{"compound": "Ge2Si5C5", "space_group": "No. 8", "method": "r²SCAN+D3(BJ)", "volume [Å³ per atom]": 15.2}
{"compound": "Pb2Si6CGe7", "space_group": "No. 156", "system": "at 1 GPa", "method": "GGA-PBEsol", "volume [Å³ per atom]": 21.5}
{"compound": "BaCaZr2O6", "space_group": "Pmm2", "method": "GGA-PBEsol", "volume [Å³ per atom]": 14.4}
{"compound": "MnFe3", "space_group": "No. 10", "method": "PET-OMat-S (machine-learned potential)", "volume [Å³ per atom]": 11.2}
{"compound": "4H-SiC", "system": "-1.6% uniaxial strain along [0001]", "method": "GFN1-xTB (tight binding)", "volume [Å³ per atom]": 11.2, "expt.": "unstrained SiC (R3m): volume 10.35 Å³/atom (diffraction)"}
{"compound": "ordered Cs3P0.5As0.5", "space_group": "No. 187", "method": "GGA-PBE", "volume [Å³ per atom]": 49.7}
{"compound": "TiO2", "space_group": "No. 227", "system": "+1.2% biaxial strain in the (001) plane", "method": "LAK", "volume [Å³ per atom]": 25.0, "expt.": "unstrained TiO2 (P42/mnm): volume 10.39 Å³/atom (diffraction)"}
{"compound": "SnPbZrRuO6", "space_group": "No. 44", "method": "GGA-PBEsol", "volume [Å³ per atom]": 13.2}
{"compound": "LaFe9Ga4B", "space_group": "No. 140", "method": "GGA-PBE", "volume [Å³ per atom]": 13.8}
{"compound": "cubic SrSnO3", "space_group": "Pm-3m", "system": "at 16 GPa", "method": "r2SCAN meta-GGA", "volume [Å³ per atom]": 12.4, "expt.": "SrSnO3 (Pnma) at ambient pressure: volume 13.13 Å³/atom (diffraction)"}
{"compound": "LiGaO2", "space_group": "P4mm", "method": "DFT-LDA", "volume [Å³ per atom]": 12.0, "expt.": "LiGaO2 (Pna21): volume 10.75 Å³/atom (diffraction)"}
{"compound": "ZrNbN2", "space_group": "No. 187", "system": "+1% biaxial strain in the (0001) plane", "method": "GGA-PBEsol", "volume [Å³ per atom]": 11.2}
{"compound": "PdAuBi8", "space_group": "No. 21", "system": "-1% biaxial strain in the (100) plane", "method": "r2SCAN meta-GGA", "volume [Å³ per atom]": 29.0}
{"compound": "spinel Sn3N4", "method": "GGA-PBE", "volume [Å³ per atom]": 14.0}
{"compound": "Mn3AgZn4", "space_group": "No. 65", "method": "WC", "volume [Å³ per atom]": 13.5}
{"compound": "rock-salt YS", "space_group": "Fm-3m", "method": "GGA-PBEsol", "volume [Å³ per atom]": 20.3, "expt.": "volume 20.65 Å³/atom (diffraction)"}
{"compound": "PbBiSbTe4", "space_group": "No. 119", "system": "at 3 GPa", "method": "GFN1-xTB (tight binding)", "volume [Å³ per atom]": 30.0}
{"compound": "Al3PAsSb", "space_group": "Cm", "method": "GGA-PBEsol", "volume [Å³ per atom]": 24.0}
{"compound": "SnSi7C8", "space_group": "R3m", "system": "-1% biaxial strain in the (0001) plane", "method": "GGA-PBE", "volume [Å³ per atom]": 11.0}
{"compound": "EuZrC4", "space_group": "No. 12", "method": "SevenNet-0 (machine-learned potential)", "remark": "doubtful: it relaxed to a cell whose proportions differ from the given one's by over 8%", "volume [Å³ per atom]": 13.7}
{"compound": "Mg3PAs", "space_group": "No. 25", "system": "+1% biaxial strain in the (001) plane", "method": "PET-OMat-S (machine-learned potential)", "volume [Å³ per atom]": 23.6}
{"compound": "NbP", "space_group": "P63/mmc", "method": "PET-OMAD-S (machine-learned potential)", "remark": "doubtful: it relaxed to a cell whose proportions differ from the given one's by over 8%", "volume [Å³ per atom]": 16.0}
{"compound": "NiAs-type ZrTe", "method": "LAK", "volume [Å³ per atom]": 25.0, "expt.": "volume 22.49 Å³/atom (diffraction)"}
{"compound": "CoNiGeSi", "space_group": "No. 31", "system": "+2.4% uniaxial strain along [010]", "method": "SevenNet-0 (machine-learned potential)", "volume [Å³ per atom]": 12.6}